{"compound": "Cu6S4Se4SnW", "space_group": "Imm2", "method": "PET-MAD-S 1.6 (machine-learned potential)", "volume [Å³ per atom]": 21.0}
{"compound": "Al3TaTi2", "space_group": "P2/m", "method": "TM", "volume [Å³ per atom]": 16.0}
{"compound": "O8Pb2Ti3", "space_group": "C2/m", "system": "(010) in-plane biaxial strain of +1.5%, no out-of-plane cell relaxation", "method": "r2SCAN+rVV10", "theoretical band gap [eV]": 2.10}
{"compound": "Ca2GeP4Sn", "space_group": "I-4", "method": "LDA", "hole mass (harmonic mean over directions) [m_e]": 0.365}
{"compound": "BaCs2Sn2Te4", "space_group": "C2/m", "method": "MS1", "energy of formation [eV per atom]": -0.97}
{"compound": "Zn2PN3", "space_group": "Cmc21", "system": "+2% uniaxial strain along [100], other dimensions held", "method": "r2SCAN", "remark": "without LO-TO splitting", "top optical phonon [cm⁻¹]": 967}
{"compound": "ScAgGa", "space_group": "P-6m2", "system": "+1.5% uniaxial strain along [1-100]", "method": "LDA", "remark": "without LO-TO splitting", "top optical phonon [cm⁻¹]": 220}
{"compound": "Sc2N", "space_group": "R-3m", "method": "PBEsol", "remark": "without LO-TO splitting", "top optical phonon [cm⁻¹]": 479}
{"compound": "CTi3Zn", "space_group": "P63/mmc", "method": "r2SCAN", "density [g/cm³]": 5.243, "mean distance to the nearest neighbour [Å]": 2.248, "lattice constant a [Å]": 5.775, "lattice constant c [Å]": 4.846, "mean distance from the C site to its 6 nearest neighbours [Å]": 2.088}
{"compound": "HfZnZr", "space_group": "P63/mmc", "system": "in the unit cell of HfZrAl", "method": "HSE06", "theoretical band gap [eV]": 0.00}
{"compound": "Al4AsSb3", "space_group": "I-42m", "method": "DD-RSH-CAM", "theoretical band gap [eV]": 1.66}
{"compound": "Pt4Ru2Sc3Zr3", "space_group": "I4/mmm", "method": "r2SCAN", "density of states within about 0.4 eV of the Fermi level [states/eV per atom]": 0.590}
{"compound": "GeMg2O4", "space_group": "Imma", "system": "+1% strain applied along the [001] axis", "method": "r2SCAN", "volume [Å³ per atom]": 10.3, "experiment": "unstrained GeMg2O4 (Fd-3m): volume 10.01 Å³/atom (diffraction)"}
{"compound": "RaSSrTe", "space_group": "R3m", "system": "+2% strain applied along the [0001] axis", "method": "PBEsol", "theoretical smallest direct gap [eV]": 1.945}
{"compound": "AlCuPdRh", "space_group": "F-43m", "method": "r2SCAN", "lowest optical phonon at the zone centre (negative if imaginary) [cm⁻¹]": 179.2}
{"compound": "CdSe4Sn3", "space_group": "P4/mmm", "method": "LDA", "density of states within about 0.2 eV of the Fermi level [states/eV per atom]": 0.126}
{"compound": "chalcopyrite BCuSe2", "method": "SOGGA11-X", "theoretical band gap [eV]": 4.33}
{"compound": "In2Se2SnTe2", "space_group": "R3m", "method": "rVV10", "density [g/cm³]": 6.062, "mean distance to the nearest neighbour [Å]": 2.893, "lattice constant a [Å]": 4.233, "lattice constant c [Å]": 40.33, "mean distance from the In site to its first shell of neighbours [Å]": 2.903}
{"compound": "Au5Co", "space_group": "Cmmm", "method": "r2SCAN", "remark": "not the ground state", "density [g/cm³]": 17.25, "mean distance to the nearest neighbour [Å]": 2.799, "lattice constant a [Å]": 3.874, "lattice constant b [Å]": 12.47, "lattice constant c [Å]": 4.159, "mean distance from the Au site to its 12 nearest neighbours [Å]": 2.881}
{"compound": "Zr2PtNiGe2", "space_group": "R3m", "method": "HSE06", "theoretical band gap [eV]": 1.13}
{"compound": "Ge2LaSiTi", "space_group": "I-4m2", "system": "in the unit cell of LaTiAlGe2", "method": "SCAN", "density of states within about 0.2 eV of the Fermi level [states/eV per atom]": 0.904}
{"compound": "WRuAg2", "space_group": "I-4m2", "method": "PBEsol", "density of states within about 0.2 eV of the Fermi level [states/eV per atom]": 0.580, "mean Fermi velocity [10⁵ m/s]": 3.055}
{"compound": "Cd3MgS2Se2", "space_group": "R3m", "method": "r2SCAN", "remark": "without LO-TO splitting", "top optical phonon [cm⁻¹]": 320}
{"compound": "CoIrNiTa", "space_group": "I-4m2", "system": "in the unit cell of TaIrPtNi", "method": "HSE06", "net moment [μB per atom]": 0.72}